DFT results

We ran r2SCAN on a substitutional Ga impurity at the Zn site (GaZn) in perovskite potassium zinc trifluoride (No. 221) (x_Ga = 12.5%) and found that its a is 4.072 Å, its average distance from the dopant site to its 6 nearest neighbors is 2.016 Å and its lattice volume change on a per-atom basis is 1.625 %.
We ran SevenNet-0 (machine-learned potential) on GaF3 (R-3c) and found that its average volume per atom is 12.5 Å^3/atom. Experimentally, it has a volume of 11.77 Å³/atom (293 K, diffraction).
We ran PBE+U on YInV2O8 (I-4) and found that its hole eff. mass (directional harmonic avg.) is 2.481 m0.
We ran PBEsol on the (010) surface plane of zirconium titanate (No. 11) (film 7.2 angstroms in thickness) and found that its average nearest-neighbor distance is 1.895 Å, its film thickness measured between the outermost atomic centers is 5.901 Å and its minimum interatomic distance is 1.761 Å.